First-principles data

We ran r2SCAN meta-GGA on EuTl3 [C2/m] and found that its computed E_gap is 0.00 eV.
When KScBr4 [Cmc21] is calculated with r2SCAN meta-GGA, the computed E_gap is 3.01 eV.
When Cs2O2 [Cmce] is calculated with r2SCAN meta-GGA, the computed E_gap is 2.27 eV.
We ran DFT (PBE) on YIr3B2 [P6/mmm] and found that its computed E_gap is 0.00 eV.
We ran DFT (PBE) on MgHfCo4 [F-43m] (non-spin-polarized) and found that its computed E_gap is 0.00 eV.
We ran an optimally tuned hybrid on CaS2O6 [P21/c] and found that its computed E_gap is 9.73 eV.
We ran DFT (PBE) on NaB12 [Fm-3m] and found that its computed E_gap is 0.00 eV.
When WMoTe4 [P-6m2] is calculated with HSE06 hybrid DFT, the computed E_gap is 1.20 eV.
We ran HSEsol on LiAgTe [P4/nmm] and found that its computed E_gap is 1.38 eV.
We ran r2SCAN+U on FeOs2O6 [P42/mnm] and found that its computed E_gap is 0.00 eV.
When ErCr2B6 [Immm] is calculated with DFT (PBE) (remark: 4f levels left out), the computed E_gap is 0.00 eV.
We ran HSE06 hybrid DFT on K2B2S3O13 [C2] and found that its computed E_gap is 8.03 eV.
When Sm3Mg2N5S2 [P4/nmm] is calculated with r2SCAN+rVV10 (remark: 4f levels left out), the computed E_gap is 0.37 eV.
When alpha-NaMnO2 is calculated with r2SCANh, the computed E_gap is 3.10 eV.
We ran r2SCAN meta-GGA on KNbF5 [C2/c] and found that its computed E_gap is 0.74 eV.
We ran GW (G₀W₀@r2SCAN) on CdZnS2 [Pna21] (start: r²SCAN) and found that its computed E_gap is 2.99 eV.
When Li6OI4 [Im-3m] is calculated with r2SCAN+rVV10, the computed E_gap is 3.76 eV.
We ran HSE06 hybrid DFT on CsSrCl3 [Cmcm] and found that its computed E_gap is 6.80 eV.
We ran HSE06 hybrid DFT on RbAuI4 [P21/c] and found that its computed E_gap is 1.82 eV.
When Re3Se4Cl [P-1] is calculated with HSE06 hybrid DFT, the computed E_gap is 1.71 eV. As measured, it has a band gap of 1.58 eV (scanning tunnelling spectroscopy).
We ran HSEsol on KNa2Zn3Sb3 [Cm] and found that its computed E_gap is 0.87 eV.
When LiTaN2 [R-3m] is calculated with HSE06 hybrid DFT, the computed E_gap is 2.09 eV.
When HfGeCl8 [P-1] is calculated with HSEsol, the computed E_gap is 5.48 eV.
We ran r2SCAN+D4 on Bi2TeS2 [R3m] and found that its computed E_gap is 1.01 eV.
We ran r2SCAN+rVV10 on Na3Ti6NbO16 [P21/m] and found that its computed E_gap is 3.41 eV.
When orthorhombic SiS2 [Ibam] is calculated with HSE06 hybrid DFT, the computed E_gap is 3.84 eV.
When KLi2Rh [Fm-3m] is calculated with r2SCANh, the computed E_gap is 0.00 eV.
When IrF4 [Fdd2] is calculated with r2SCAN meta-GGA, the computed E_gap is 0.36 eV.
We ran r2SCAN meta-GGA on ScNi2B2 [I4/mmm] and found that its computed E_gap is 0.00 eV.
We ran GW (G₀W₀@r2SCAN) on SrAl2Se4 [Ama2] (start: r²SCAN) and found that its computed E_gap is 4.61 eV.
We ran HSE06 hybrid DFT on antifluorite Na2Se and found that its computed E_gap is 2.98 eV.
When KInP2S7 [C2] is calculated with HSE06 hybrid DFT, the computed E_gap is 3.20 eV.